Crystal & Symmetry & Case & Theory & Remark & Result & lab value \\
\hline
SnV3Ge5 & C2, no. 5 & - & PBEsol & - & bulk modulus B 140 GPa & - \\
RhLiNaKH6 & F-43m, no. 216 & - & HSE06 & - & effective mass of electrons 0.62 m_0 & - \\
Pt2ZrMg3 & Pmc21, no. 26 & neutral magnesium vacancy (next to 8 Mg, 5 Pt and 2 Zr), 24-atom supercell & LDA & - & DOS near EF (about ±0.4 eV) 0.546 states/eV per atom & - \\
CoFe4Mn2 & R3m, no. 160 & (11-20) surface, 3.6 Å thick film & PBEsol & doubtful & surface energy 3.1 J m⁻² & - \\
ZrRb2Cl4Br2 & C2/m, no. 12 & (0 1 0) surface, 10.9 Å thick film & optPBE-vdW & - & ionization energy 7.1 eV & - \\
Ti3C & Immm, no. 71 & (1 0 0) surface, 9.1 Å thick film & PBEsol & - & surface energy 2.7 J m⁻² & - \\
NaAg3HfS4 & P-43m & neutral Hf vacancy, 36-atom cell, from the pure elements & r²SCAN & - & ΔEf 8.3 eV & - \\
Mg2YAu2 & I4/mmm & - & PBEsol & - & DOS near EF (about ±0.4 eV) 0.527 states/eV per atom & - \\
Ba2NaO6At & Fm-3m, no. 225 & - & r²SCAN & - & formation enthalpy -2.0 eV atom⁻¹ & - \\
ZnHg3Te4 & I-42m, no. 121 & (1 0 0) surface, 6.4 Å thick film & r²SCAN & - & mean nearest-neighbour (NN) spacing 2.633 Å; z_max − z_min of the slab's atomic positions 7.333 Å; minimum distance between any two atoms 2.599 Å & - \\
Pt3Ni2Al & Cmmm & (010) surface, 11.6 Å film & HSE06 & doubtful & workfunction 4.7 eV & - \\
AlGa5Sc2 & Pbam, no. 55 & neutral gallium on the aluminum site, 32-atom cell, μi = μi(pure element) & HSE06 & doubtful: it includes the strain energy of another functional's geometry & ΔEf 0.0 eV & - \\
roquesite (InCuS2) & - & calcium-on-copper substitution, 1-in-8 replacement & HSE06 & doubtful: it includes the strain energy of another functional's geometry & substitutional energy -1.2 eV & - \\
CaZn4Si3 & P4/mmm & As substituting for Si (5-fold site), 8.33% As & r²SCAN & - & a-axis length 4.282 Å; c-axis lattice parameter 7.681 Å; average of the 5 shortest interatomic distances from the doping site 2.581 Å; lattice volume change on a per-atom basis 1.062 % & - \\
SrMgP2O7 & C2 & - & PBEsol & - & effective mass of electrons 0.46 m_0 & - \\
LaScVAsO8 & I-4m2 & - & DSH & - & calculated bandgap energy 6.4 eV & - \\
PdPt3Hf2 & - & (110) surface slab, ~7 Å thick, outermost Pd replaced by Au & HSE06 & - & calculated bandgap energy 0.0 eV & - \\
SrBaSi & F-43m, no. 216 & (1 1 0) surface, 5.5 Å thick film & r²SCAN & - & surface energy 0.5 J m⁻² & - \\
AuInSn & P63mc & neutral Sn vacancy, 24-atom cell, from the pure elements & TM & doubtful: it includes the strain energy of another functional's geometry & ΔEf 1.4 eV & - \\
AsNbO4 & P-1, no. 2 & nanosheet, number of layers: 1 & LDA & doubtful: it includes the strain energy of another functional's geometry & formation enthalpy -2.2 eV atom⁻¹ & - \\
ZnTlCl3 & Cc, no. 9 & neutral chlorine vacancy (site 3 of 3), 30-atom supercell & DD-PBE0 & - & calculated occupied-unoccupied gap 3.130 eV; total spin magnetic moment of the cell 1 μ_B; maximum atom-resolved spin moment 0.158 μ_B & - \\
Zn2Ge2SbAs3 & C2 & - & PBEsol & - & isotropic aggregate VS 2.561 km/s; θD^el 294.8 K & - \\
In2ZnSe4 & P3m1, no. 156 & - & HSE06+D3(BJ) & - & calculated minimum direct energy gap 0.759 eV & In2ZnSe4 (alloy, I-42m): smallest direct gap = 1.82 eV \\
Cr4ZnCuS8 & I-4m2, no. 119 & neutral copper self-interstitial, 28-atom cell, μi = μi(pure element) & r²SCAN & - & ΔEf 0.4 eV & - \\